compound; symmetry; case; theory; remark; net magnetization [μB/atom]; experiment
CoNiCu2; P3m1; -; DFT (LDA); -; 0.42; -
Co5CuSn2; Pmm2; -; DFT (PBEsol); -; 0.62; -
manganese disilicide; Fm-3m; -; DFT (r2SCAN); -; 0.71; -
FeNi; Pm-3m; -; DFT (PBEsol); -; 1.73; FeNi (alloy, Fm-3m): saturation moment per atom 1.64 μB (magnetic induction)
SnNiPF; P4/mmm; -; DFT (PBEsol); -; 0.20; -
Rb2AgCrF6; Fm-3m; -2% uniaxial strain along [110]; DFT (PBE); -; 0.30; -
RuV2NbO8; C2/m; -; vdW-DF-C09; -; 0.05; -
CuMnSb; I-4m2; under uniaxial strain of +1% in the [110] direction; DFT (PBE); -; 0.00; -
Co2NiCu; R3m; +2.4% biaxial strain in the (10-10) plane, other dimensions held; DFT (PBEsol); -; 0.93; -
MnFe2Ga; I4/mmm; (001) plane strained biaxially by +2.25%; DFT (PBEsol); -; 0.00; -
CrSnO3; R3; -; DFT (PBE); not the ground state; 0.00; -
BaSrMnWO6; F-43m; at p = 16 GPa; DFT (r2SCAN); -; 0.10; -
MnPdOSe; Cm; -; DFT (LDA); -; 0.00; -
Co6PdGaN2; P4/mmm; +1.5% shear strain between [110] and [001]; DFT (PBEsol); -; 0.67; -
NaCo2BiO4; P4/nmm; -; DFT (r2SCAN); -; 0.00; -
face-centered cubic nickel; -; -; WC; -; 0.66; saturation moment per atom 0.62 μB (ground state)
Gd6Co6AsP16; I-43m; -; PBE+U; -; 1.46; -
CdNi3O4; Pm-3m; -; DFT (r2SCAN); doubtful; 0.75; -
FeCoNi; Imm2; under uniaxial strain of +1.5% in the [010] direction; DFT (LDA); doubtful; 1.36; unstrained Fe0.333Co0.333Ni0.333 (alloy, Fm-3m): saturation moment per atom 1.702 μB (5 K, SQUID magnetometry)
Cs4Rb2V2O7; P21/c; -; DFT (r2SCAN); -; 0.00; -
MnCoPdNi; Pmm2; -1% biaxial strain in the (010) plane; WC; -; 1.52; -
LaYCr2O6; R3; -; DFT (PBEsol); -; 0.00; -
MnCoNi2; Pmmm; (010) plane strained biaxially by +1%; DFT (PBEsol); -; 0.00; -
AgFeO2; Cmcm; -; PBE+U; -; 0.00; -
Na2MnF6; Fm-3m; -; DFT (PBE); -; 0.33; -
Li2MnV3O8; P31c; -; PBE+U; -; 0.57; -
Mn2CoPd; P4/mmm; -; DFT (LDA); -; 2.23; -
PdNi3; Pmmm; -; SCAN; -; 0.67; Ni0.75Pd0.25 (alloy, Fm-3m): saturation moment per atom 0.59 μB
PtReSe4; P3m1; -; rev-vdW-DF2; -; 0.15; -
V3Pt; Pm-3n; fixed Ti3Pt cell; DFT (r2SCAN); -; 0.00; -
Co3Ge2; P-6m2; under uniaxial strain of -0.75% in the [0001] direction; DFT (LDA); -; 0.30; -
BFN; Amm2; -; rSCAN; -; 0.47; -